Formula	Symmetry	Method	Volume per atom [Å^3/atom]	observed
tetragonal BaAlGe	No. 109	r2SCAN	28.2	-
monoclinic barium thiosilicate (Ba₂SiS₄)	No. 11	r2SCAN	27.3	-
tetragonal CoBC₄N₄	No. 132	r2SCAN	13.5	-
tetragonal MgBe₂N₂	No. 140	r2SCAN+rVV10	11.5	MgBe2N2 (P-3m1): volume 7.70 Å³/atom (diffraction)
monoclinic (C₂H₁₀N₂)(Br₂)Br₂	No. 12	r2SCAN+rVV10	13.2	-
orthorhombic rubidium stannate (Rb₂SnO₃)	No. 63	r2SCANh	19.0	-
tetragonal Ta₂WRuOs₄B₂	No. 127	PBE	13.5	-
monoclinic lithium cobalt phosphate (LiCoPO₄)	No. 9	r2SCAN+U	12.4	LiCoPO4 (Pnma): volume 10.12 Å³/atom (298 K, diffraction)